First-principles data

GGA-PBEsol predicts that tetragonal Li2Sb (P4/nmm) has a density of 3.866 g/cm³, a mean distance to the nearest neighbour of 2.777 Å, a lattice constant a of 3.840 Å, a lattice constant c of 7.900 Å and a mean distance from the Li site to its first shell of neighbours of 3.043 Å. In the lab, Li2Sb (Mg2Ga type, P-62c) shows a density of 3.79 g/cm³ (directly measured density).
GGA-PBEsol gives osbornite (TiN) a density of 5.531 g/cm³, a mean distance to the nearest neighbour of 2.102 Å, a lattice constant a of 4.204 Å and a mean distance from the Ti site to its 6 nearest neighbours of 2.102 Å. As measured, TiN (Fm-3m) has a density of 5.4 g/cm³ (cubic, 293 K) and a = 4.25 Å (B1).
GGA-PBE gives Ru3PtPdSi5 (P4mm) a density of 9.229 g/cm³, a mean distance to the nearest neighbour of 2.569 Å, a lattice constant a of 2.966 Å, a lattice constant c of 15.24 Å and a mean distance from the Pd site to its 14 nearest neighbours of 2.828 Å.
rev-vdW-DF2 gives trigonal ordered MoSe0.5Te1.5 (P3m1) (P3m1 ordering, 20% unlike pairs) a density of 7.455 g/cm³ and a mean distance to the nearest neighbour of 2.676 Å.
GGA-PBEsol predicts that rhombohedral MgNiO2 (R-3m) has a density of 5.258 g/cm³, a mean distance to the nearest neighbour of 2.086 Å, a lattice constant a of 2.979 Å, a lattice constant c of 14.17 Å and a mean distance from the Mg site to its 6 nearest neighbours of 2.086 Å.
GGA-PBE predicts that cubic BN (F-43m) (-2.4% (001) biaxial strain) has a density of 3.598 g/cm³, a mean distance to the nearest neighbour of 1.550 Å, a shortest distance from N to its first shell of neighbours of 1.550 Å, a longest distance from N to its first shell of neighbours of 1.550 Å and a strain normal to the (001) plane of 1.022 %. In the lab, unstrained BN (c-BN, diamond-like, F-43m) shows a density of 3.43 g/cm³.
r²SCAN predicts that HfTi2SiO8 (Pmmm) has a density of 5.738 g/cm³, a mean distance to the nearest neighbour of 1.904 Å, a lattice constant a of 2.959 Å, a lattice constant b of 6.464 Å, a lattice constant c of 6.511 Å and a mean distance from the Ti site to its 6 nearest neighbours of 1.971 Å.
GGA-PBEsol gives trigonal AgInTe2 (P3m1) a density of 5.974 g/cm³, a mean distance to the nearest neighbour of 2.739 Å, a lattice constant a of 4.559 Å, a lattice constant c of 7.380 Å and a mean distance from the Te site to its 4 nearest neighbours of 2.797 Å. In the lab, AgInTe2 (chalcopyrite, I-42d) shows a density of 6.12 g/cm³ (X-ray).
rev-vdW-DF2 predicts that B2NAs (P-6m2) has a density of 3.407 g/cm³, a mean distance to the nearest neighbour of 1.757 Å, a lattice constant a of 3.044 Å and a mean distance from the As site to its 3 nearest neighbours of 1.757 Å.
r²SCAN gives hexagonal Zr5AuSn3 (P63/mcm) a density of 8.524 g/cm³, a mean distance to the nearest neighbour of 2.912 Å, a lattice constant a of 8.746 Å, a lattice constant c of 5.935 Å and a mean distance from the Au site to its 8 nearest neighbours of 2.870 Å.
GGA-PBE predicts that ZrSi2N4 (I-42d) has a density of 4.504 g/cm³, a mean distance to the nearest neighbour of 1.800 Å, a lattice constant a of 7.150 Å, a lattice constant c of 5.868 Å and a mean distance from the Zr site to its 4 nearest neighbours of 2.135 Å.
r²SCAN predicts that trigonal ZrNb2N3 (P-3m1) has a density of 7.926 g/cm³, a mean distance to the nearest neighbour of 2.225 Å, a lattice constant a of 3.163 Å, a lattice constant c of 7.715 Å and a mean distance from the Zr site to its 6 nearest neighbours of 2.264 Å.
GGA-PBE gives tetragonal Pb2TiSnO6 (P4/mmm) a density of 8.475 g/cm³, a mean distance to the nearest neighbour of 2.155 Å, a lattice constant a of 4.058 Å, a lattice constant c of 8.055 Å and a mean distance from the Ti site to its 6 nearest neighbours of 1.998 Å.
GGA-PBEsol predicts that Pd9Al2Ge (P-3m1) has a density of 10.47 g/cm³, a mean distance to the nearest neighbour of 2.701 Å, a lattice constant a of 5.454 Å, a lattice constant c of 6.674 Å and a mean distance from the Pd site to its 12 nearest neighbours of 2.726 Å.
GGA-PBEsol gives monoclinic ordered LiTa0.5Nb0.5O3 (C2/m) a density of 5.347 g/cm³, a mean distance to the nearest neighbour of 1.976 Å, a lattice constant a of 5.040 Å, a lattice constant b of 9.597 Å, a lattice constant c of 10.09 Å and a β of the conventional cell of 102.4 °.
rev-vdW-DF2 predicts that monoclinic MgSnO2 (Pm) has a density of 4.708 g/cm³, a mean distance to the nearest neighbour of 2.020 Å, a lattice constant a of 3.542 Å, a lattice constant b of 3.410 Å, a lattice constant c of 5.268 Å and a β of the conventional cell of 104.0 °.
PBE+D3(BJ) gives monoclinic LiBiCl4 (C2/m) a density of 3.868 g/cm³, a mean distance to the nearest neighbour of 2.629 Å, a lattice constant a of 11.96 Å, a lattice constant b of 3.926 Å, a lattice constant c of 6.639 Å and a β of the conventional cell of 99.68 °.
GGA-PBE gives antifluorite K2Se a density of 2.241 g/cm³, a mean distance to the nearest neighbour of 3.357 Å, a lattice constant a of 7.752 Å and a mean distance from the Se site to its 8 nearest neighbours of 3.357 Å. Experiment gives K2Se (Fm-3m) a density of 2.29 g/cm³ (cubic, 298 K) and a = 7.68 Å (fluorite, X-ray diffraction).
PBE+D3(BJ) predicts that monoclinic W3TiS2Se6 (Pm) has a density of 8.077 g/cm³, a mean distance to the nearest neighbour of 2.489 Å, a lattice constant a of 5.703 Å, a lattice constant b of 3.274 Å, a lattice constant c of 12.52 Å and a β of the conventional cell of 90.11 °.
GGA-PBEsol gives trigonal Sr3Nb2SnO9 (P-3m1) a density of 5.975 g/cm³, a mean distance to the nearest neighbour of 2.175 Å, a lattice constant a of 5.725 Å, a lattice constant c of 6.965 Å and a mean distance from the Sn site to its 6 nearest neighbours of 2.037 Å.
GGA-PBE predicts that tetragonal LuHgAlC2 (P-4m2) has a density of 8.544 g/cm³, a mean distance to the nearest neighbour of 2.362 Å, a lattice constant a of 3.793 Å, a lattice constant c of 5.761 Å and a mean distance from the Hg site to its 4 nearest neighbours of 2.348 Å.
GGA-PBEsol gives cubic CsAu (Pm-3m) a density of 7.504 g/cm³, a mean distance to the nearest neighbour of 3.619 Å, a lattice constant a of 4.179 Å and a mean distance from the Cs site to its 8 nearest neighbours of 3.619 Å. As measured, CsAu (Pm-3m) has a density of 7.065 g/cm³ (CsCl type) and a = 4.258 Å (single crystal, single-crystal structure refinement).
GGA-PBEsol predicts that orthorhombic LiBiS2 (Amm2) has a density of 5.288 g/cm³, a mean distance to the nearest neighbour of 2.583 Å, a lattice constant a of 3.911 Å, a lattice constant b of 3.600 Å, a lattice constant c of 12.49 Å and a mean distance from the Li site to its 5 nearest neighbours of 2.687 Å.
GGA-PBEsol predicts that orthorhombic AuCdPb8 (C222) has a density of 11.30 g/cm³, a mean distance to the nearest neighbour of 2.958 Å, a lattice constant a of 6.933 Å, a lattice constant b of 11.98 Å, a lattice constant c of 6.961 Å and a mean distance from the Pb site to its 4 nearest neighbours of 3.113 Å.